{"compound": "NiSi2", "space_group": "Fm-3m", "system": "-2.25% biaxial strain in the (110) plane", "method": "HSE06", "lowest zone-centre optic mode frequency (negative when imaginary) [cm^-1]": 303.7}
{"compound": "fergusonite lanthanum niobate", "space_group": "C2/c, #15", "system": "+2% equibiaxial strain in (010), other strain components zero", "method": "HSE06", "calculated minimum direct band gap [eV]": 5.367, "experiment": "LaNbO4 (C2/c): optical gap 4.35 eV (from a fit that allows for excitons, at an unstated temperature, by diffuse reflectance, on a powder)"}
{"compound": "Ag₂Au₃Ni₃", "space_group": "Fmm2, #42", "method": "r2SCAN", "remark": "doubtful", "incompressibility [GPa]": 148}
{"compound": "half-Heusler PtSbSc", "method": "LDA", "average volume per atom [Å3/atom]": 20.4}